Calculated properties

Calculations on HfCu₂O₄ [I4₁/a] with DFT (r2SCAN) yield a largest atomic moment of 0.62 μB, a magnetisation of 0.00 T and a lead of parallel spins over the best other order of -3 meV per magnetic atom.

With r²SCAN+U+rVV10, we obtain for SnCrF₇ [C2/c] a largest atomic moment of 2.40 μB, a magnetisation of 0.00 T and a lead of parallel spins over the best other order of -14 meV per magnetic atom.

With DFT (r2SCAN), we obtain for CdRh₄Fe₃ [Im3̄m] a largest atomic moment of 3.50 μB, a magnetisation of 1.38 T, a size of the spin polarisation at Fermi level of 50 % and a lead of parallel spins over the best other order of 91 meV per magnetic atom.

Calculations on CuGaVO5 [Pnma] with r²SCANh yield a largest atomic moment of 0.71 μB, a magnetisation of 0.00 T and a lead of parallel spins over the best other order of -10 meV per magnetic atom.

Calculations on NiTeSe₅ [P1] with r²SCAN+rVV10 yield a largest atomic moment of 1.18 μB, a magnetisation of 0.00 T and a lead of parallel spins over the best other order of -90 meV per magnetic atom.

With DFT-PBEsol, we obtain for Sc2TiCoC3 [P4/mmm] (remark: the magnetic order is undecided) a largest atomic moment of 1.15 μB, a magnetisation of 0.23 T, a size of the spin polarisation at Fermi level of 9 % and a lead of parallel spins over the best other order of 4 meV per magnetic atom.

Calculations on Fe₆MnNb₂Ta₄H₃ [R32] with DFT (r2SCAN) (remark: the magnetic order is undecided) yield a largest atomic moment of 3.01 μB, a magnetisation of 0.12 T, a size of the spin polarisation at Fermi level of 11 % and a lead of parallel spins over the best other order of -48 meV per magnetic atom.

Calculations on FeMoF6 [P2/m] with r²SCAN+U (remark: the magnetic order is undecided) yield a largest atomic moment of 4.09 μB, a magnetisation of 0.12 T and a lead of parallel spins over the best other order of -62 meV per magnetic atom.

With r²SCANh, we obtain for monoclinic molybdenum dioxide a largest atomic moment of 0.49 μB and a magnetisation of 0.00 T.

Calculations on Ga₃Cr₂Si [C2/m] with DFT (r2SCAN) yield a largest atomic moment of 3.47 μB, a magnetisation of 0.12 T, a size of the spin polarisation at Fermi level of 16 % and a lead of parallel spins over the best other order of -37 meV per magnetic atom.

Calculations on FeGaO₃ (gallium ferrite) [C2/m] with r²SCAN+U yield a largest atomic moment of 3.91 μB, a magnetisation of 0.00 T and a lead of parallel spins over the best other order of -204 meV per magnetic atom. Measurements on FeGaO3 (Pc2_1n, Pna21) find an ordered moment of 4.5 μB (for Fe, Fe2 site). Measurements on FeGaO3 (orthorhombic Pc2_1n, Pna21) find a saturation moment per atom of 0.09 μB (ceramic, 5 K, vibrating sample magnetometry).

Calculations on V₂TiO₄ [P3̄m1] with r²SCAN+U (remark: the magnetic order is undecided) yield a largest atomic moment of 2.31 μB, a magnetisation of 0.00 T and a lead of parallel spins over the best other order of -98 meV per magnetic atom.